In3Ga4P4As3 (R3m) by hybrid DFT (HSE06) (remark: doubtful: the cell may not be fully relaxed) → c-axis length 69.87 Å, d_min(Ga–first shell) 2.363 Å, longest Ga bond length in the first coordination shell 2.477 Å
palladium trifluoride (R-3c), +2.4% (10-10) biaxial strain by DFT (r2SCAN) → c-axis length 14.57 Å, volumetric mass density 5.087 g/cm3, average nearest-neighbor distance ⟨dNN⟩ 2.010 Å, d_min(Pd–first shell) 2.010 Å, longest Pd bond length in the first coordination shell 2.024 Å, strain perpendicular to the (10-10) plane -2.567 %; vs experiment: unstrained PdF3 (DO12, R-3c): c = 14.22 Å
rhombohedral BiAlO3 (R3c), -1% (10-10) biaxial strain by hybrid DFT (HSE06) → c-axis length 13.22 Å, volumetric mass density 8.615 g/cm3, average nearest-neighbor distance ⟨dNN⟩ 1.943 Å, d_min(Bi–first shell) 2.256 Å, longest Bi bond length in the first coordination shell 2.568 Å, strain perpendicular to the (10-10) plane 0.678 %; vs experiment: unstrained BiAlO3 (R3c): a = 5.375, c = 13.391 Å (powder); unstrained BiAlO3 (perovskite, R3c): density 8.201 g/cm³ (from unit-cell volume)
Cd3SeTe2 (P-3m1) by r2SCAN+rVV10 (remark: doubtful: two programs disagree under rev-vdW-DF2) → c-axis length 10.33 Å
Ba3N (Cmme) by DFT (r2SCAN) (remark: doubtful) → c-axis length 4.352 Å
anti-CdCl2-type cesium oxide, -1.5% (0001) biaxial strain by DFT-PBEsol (remark: doubtful) → c-axis length 21.01 Å, strain perpendicular to the (0001) plane 1.713 %; vs experiment: unstrained Cs2O (R-3m): a = 4.256, c = 18.99 Å (X-ray powder diffraction)
MnFe3Co (I4mm) by DFT (r2SCAN) (remark: doubtful: the run may have ended in a false, metastable or unconverged electronic or spin state) → c-axis length 14.37 Å, volumetric mass density 8.178 g/cm3, average nearest-neighbor distance ⟨dNN⟩ 2.443 Å
TlFeF6 (R-3) by DFT (r2SCAN) (remark: doubtful) → c-axis length 14.38 Å
Al7P4Sb3 (R3), -1% (11-20) biaxial strain by hybrid DFT (HSE06) → c-axis length 9.875 Å, volumetric mass density 3.420 g/cm3, average nearest-neighbor distance ⟨dNN⟩ 2.425 Å, d_min(Sb–first shell) 2.611 Å, longest Sb bond length in the first coordination shell 2.648 Å, strain perpendicular to the (11-20) plane 0.664 %
Cs3ReO4 (I-42m) by hybrid DFT (HSE06) (remark: doubtful: two programs disagree under PBEsol) → c-axis length 8.607 Å
nitrogen (P6_3/mmc), +2% (0001) biaxial strain by HSE06+D3 (remark: doubtful: two programs disagree under rev-vdW-DF2) → c-axis length 7.335 Å; vs experiment: unstrained N2 (P63/mmc): a = 4.05, c = 6.604 Å (45 K)
Hf3InN2 (P6_3/mmc), under 16 GPa by DFT (r2SCAN) (remark: doubtful) → c-axis length 19.69 Å
C23H25NO4 (P-1), under 2 GPa by r2SCAN+D3(BJ) → c-axis length 10.70 Å, volumetric mass density 1.457 g/cm3, average nearest-neighbor distance ⟨dNN⟩ 1.145 Å, d_min(H–first shell) 1.028 Å, longest H bond length in the first coordination shell 1.091 Å, volume change -11.65 %
MgY2 (I4/mmm), +0.75% biaxial strain in the (100) plane by DFT (r2SCAN) → c-axis length 12.71 Å, volumetric mass density 3.736 g/cm3, average nearest-neighbor distance ⟨dNN⟩ 3.290 Å, d_min(Y–first shell) 3.290 Å, longest Y bond length in the first coordination shell 3.876 Å, strain perpendicular to the (100) plane -0.666 %
indium bismuthide (P4/nmm), +4.5% (100) biaxial strain by DFT-PBEsol → c-axis length 5.131 Å, volumetric mass density 8.820 g/cm3, average nearest-neighbor distance ⟨dNN⟩ 3.103 Å, d_min(In–first shell) 3.103 Å, longest In bond length in the first coordination shell 4.162 Å, strain perpendicular to the (100) plane -4.697 %; vs experiment: unstrained InBi (P4/nmm): a = 5.015, c = 4.78 Å
URh2Ge2 (I4/mmm), +2.4% strain applied along the [100] axis by DFT-PBEsol → c-axis length 10.29 Å, volumetric mass density 11.54 g/cm3, average nearest-neighbor distance ⟨dNN⟩ 2.567 Å, d_min(Rh–first shell) 2.433 Å, longest Rh bond length in the first coordination shell 2.454 Å, avg. transverse strain εT -0.870 %; vs experiment: unstrained URh2Ge2 (ThCr2Si2 type, I4/mmm): a = 4.155, c = 9.771 Å (polycrystal)
laitakarite (Bi4Se3), +2% (10-10) biaxial strain by r2SCAN+D3(BJ) → c-axis length 41.59 Å, volumetric mass density 8.143 g/cm3, average nearest-neighbor distance ⟨dNN⟩ 2.941 Å, d_min(Bi–first shell) 2.872 Å, longest Bi bond length in the first coordination shell 3.099 Å, strain perpendicular to the (10-10) plane -1.908 %; vs experiment: unstrained Bi4Se3 (hexagonal axes, R-3m): a = 4.27, c = 40 Å (single crystal, X-ray diffraction)
Ba3SrGe2O6 (P-3m1), +1% biaxial strain in the (10-10) plane by hybrid DFT (HSE06) → c-axis length 7.078 Å, volumetric mass density 5.454 g/cm3, average nearest-neighbor distance ⟨dNN⟩ 2.137 Å, d_min(O–first shell) 1.838 Å, longest O bond length in the first coordination shell 1.841 Å, strain perpendicular to the (10-10) plane -0.988 %
Re3HfS4Te4 (R3m) by DFT (r2SCAN) (remark: doubtful) → c-axis length 19.39 Å
NpNi2Si2 (I4/mmm), +0.75% biaxial strain in the (110) plane by DFT-PBEsol (remark: doubtful) → c-axis length 9.690 Å, volumetric mass density 9.408 g/cm3, d_min(Si–first shell) 2.290 Å; vs experiment: unstrained NpNi2Si2 (ThCr2Si2 type, I4/mmm): a = 3.935, c = 9.466 Å
V2Ru4ZnSi (P4/nmm), +1.5% (100) biaxial strain by DFT (r2SCAN) → c-axis length 12.10 Å, volumetric mass density 9.366 g/cm3, average nearest-neighbor distance ⟨dNN⟩ 2.522 Å, d_min(Zn–first shell) 2.591 Å, longest Zn bond length in the first coordination shell 2.993 Å, strain perpendicular to the (100) plane -1.208 %
Na2LiAu3C6 (R32) by hybrid DFT (HSE06) (remark: doubtful: two programs disagree under PBEsol) → c-axis length 15.58 Å
MnFeGe2 (P4/mmm), -1.5% (100) biaxial strain by DFT-PBEsol → c-axis length 5.674 Å, volumetric mass density 9.049 g/cm3, average nearest-neighbor distance ⟨dNN⟩ 2.480 Å, d_min(Mn–first shell) 2.482 Å, longest Mn bond length in the first coordination shell 2.482 Å, strain perpendicular to the (100) plane 1.369 %
Ta4Mo3 (I4/mmm), +2% strain applied along the [100] axis by DFT (r2SCAN) → c-axis length 22.53 Å, volumetric mass density 14.12 g/cm3, average nearest-neighbor distance ⟨dNN⟩ 2.781 Å, d_min(Mo–first shell) 2.769 Å, longest Mo bond length in the first coordination shell 2.810 Å, avg. transverse strain εT -0.643 %
C8H28F6N2O4V2 (P-1), under 1 GPa by r2SCAN+D3(BJ) (remark: doubtful: two programs disagree under rVV10) → c-axis length 8.716 Å; vs experiment: C8H28F6N2O4V2 (P-1): a = 7.012, b = 8.119, c = 9.047 Å (single crystal, single-crystal X-ray diffraction, on the paper's own axes)
Cu2AuGaSe4 (I-42m), -2% (100) biaxial strain by DFT (r2SCAN) → c-axis length 10.83 Å, volumetric mass density 6.690 g/cm3, average nearest-neighbor distance ⟨dNN⟩ 2.404 Å, d_min(Au–first shell) 2.550 Å, longest Au bond length in the first coordination shell 2.550 Å, strain perpendicular to the (100) plane 3.216 %
Ti2Ag (I4/mmm), -0.75% strain applied along the [100] axis by DFT (r2SCAN) → c-axis length 11.93 Å, volumetric mass density 6.613 g/cm3, average nearest-neighbor distance ⟨dNN⟩ 2.831 Å, d_min(Ag–first shell) 2.911 Å, longest Ag bond length in the first coordination shell 2.935 Å, avg. transverse strain εT 0.258 %; vs experiment: unstrained Ti2Ag (MoSi2 type (C11b), I4/mmm): c = 11.82 Å
Ba2IrAuIn4 (Amm2) by DFT (r2SCAN) (remark: doubtful) → c-axis length 11.98 Å
Ti3C2Si (P63/mmc), +3% biaxial strain in the (10-10) plane by DFT (r2SCAN) → c-axis length 18.22 Å, volumetric mass density 4.312 g/cm3, average nearest-neighbor distance ⟨dNN⟩ 2.209 Å, d_min(Ti–first shell) 2.078 Å, longest Ti bond length in the first coordination shell 2.231 Å, strain perpendicular to the (10-10) plane -1.382 %; vs experiment: unstrained Ti3C2Si (312 MAX phase, P63/mmc): a = 3.067, c = 17.671 Å; unstrained Ti3C2Si (P63/mmc): density 4520 kg/m³
C4H3F2N (Pbca) by r2SCAN+D3(BJ) (remark: doubtful) → c-axis length 13.33 Å, d_min(F–first shell) 1.342 Å, longest F bond length in the first coordination shell 1.345 Å; vs experiment: a = 5.551, b = 11.017, c = 13.597 Å (120 K, diffraction, on the paper's own axes)
MnFe6Ge (P-6m2), +2.4% strain applied along the [11-20] axis by DFT (r2SCAN) → c-axis length 4.250 Å, volumetric mass density 7.876 g/cm3, average nearest-neighbor distance ⟨dNN⟩ 2.490 Å, d_min(Mn–first shell) 2.503 Å, longest Mn bond length in the first coordination shell 2.927 Å, avg. transverse strain εT -3.156 %
Ti3NbCu2 (P4/mmm), -1.2% (100) biaxial strain by DFT-PBEsol → c-axis length 8.863 Å, volumetric mass density 6.761 g/cm3, average nearest-neighbor distance ⟨dNN⟩ 2.673 Å, d_min(Ti–first shell) 2.632 Å, longest Ti bond length in the first coordination shell 3.229 Å, strain perpendicular to the (100) plane 2.243 %